| formula | symmetry | system | theory | result | lab value |
|---|---|---|---|---|---|
| orthorhombic Mo6BC3 | Amm2, #38 | - | r²SCAN+rVV10+SOC | average DOS within approximately ±0.2 eV of the Fermi level 0.537 states/eV per atom | - |
| trigonal In2GaNAs2 | P3m1, #156 | - | AM05 | average DOS within approximately ±0.2 eV of the Fermi level 0.113 states/eV per atom | - |
| tetragonal TaSi2 | I4/mmm, #139 | - | PBEsol | average DOS within approximately ±0.2 eV of the Fermi level 0.276 states/eV per atom; average vF 7.645 10⁵ m/s | - |
| tetragonal ordered Ta0.5Nb0.5Co3 | P4/mmm, #123 | - | LAK | average DOS within approximately ±0.2 eV of the Fermi level 0.577 states/eV per atom | - |
| orthorhombic Ni2GaSb | Pmn21, #31 | - | PBE | average DOS within approximately ±0.2 eV of the Fermi level 0.316 states/eV per atom | - |
| orthorhombic PbHgSSe | Pmm2, #25 | under an applied pressure of 1.5 GPa | SCAN | average DOS within approximately ±0.2 eV of the Fermi level 0.205 states/eV per atom; average vF 7.881 10⁵ m/s | - |
| ordered Zr0.5Ti0.5Se2 | - | atomically thin sheet, strained -0.5% along both in-plane axes | LDA | average DOS within approximately ±0.2 eV of the Fermi level 0.198 states/eV per atom; energy relative to the unstrained structure 0.618 meV/atom; mean in-plane 2D stress (positive = tensile) -0.422 N/m | - |
| rhombohedral GaAlNSb | R3m, #160 | under an applied pressure of 4 GPa | PBEsol | average DOS within approximately ±0.2 eV of the Fermi level 0.237 states/eV per atom | - |
| trigonal RuCoNiAl6 | P3m1, #156 | - | PBEsol | average DOS within approximately ±0.2 eV of the Fermi level 0.514 states/eV per atom | - |
| Mo3Mn3IrCo | Pm | on the lattice of Mo3Mn3IrPt | LDA | average DOS within approximately ±0.2 eV of the Fermi level 1.357 states/eV per atom; degree of spin polarisation around EF -2.44 %; largest atomic spin magnetic moment 1.127 μB | - |
| hexagonal Ni2Ge | P63/mmc, #194 | - | rev-vdW-DF2 | average DOS within approximately ±0.2 eV of the Fermi level 0.628 states/eV per atom | - |
| orthorhombic Fe2CoPt | Cmmm, #65 | - | TPSS | average DOS within approximately ±0.2 eV of the Fermi level 0.886 states/eV per atom; average vF 3.121 10⁵ m/s; degree of spin polarisation around EF -58.85 %; largest atomic spin magnetic moment 2.677 μB | - |
| tetragonal Pb2SnNbO6 | P4/mmm, #123 | under an applied pressure of 10 GPa | AM05 | average DOS within approximately ±0.2 eV of the Fermi level 0.358 states/eV per atom | - |
| Al | Fm-3m | - | r2SCAN | average DOS within approximately ±0.2 eV of the Fermi level 0.361 states/eV per atom | - |
| hexagonal NbTiN2 | P-6m2, #187 | - | PBEsol | average DOS within approximately ±0.2 eV of the Fermi level 0.452 states/eV per atom; average vF 3.751 10⁵ m/s; direction-averaged ωp 4.373 eV; ab-plane unscreened plasma frequency 3.537 eV; free-carrier plasma energy in the c direction 5.688 eV; orientation-averaged ρλ product 10.87 10⁻¹⁶ Ω m² | Ti0.5Nb0.5N (alloy, Fm-3m): plasma energy = 8.67 eV (film, ellipsometry), plasma energy = 8.57 eV (film, ellipsometry) |
| tetragonal Ta3W2C5 | I4/mmm, #139 | under biaxial strain of -1.6% in the (001) plane | PBE | average DOS within approximately ±0.2 eV of the Fermi level 0.323 states/eV per atom; energy relative to the unstrained structure 15.68 meV/atom; direction-averaged in-plane stress σip (positive for tension) -14.90 GPa | - |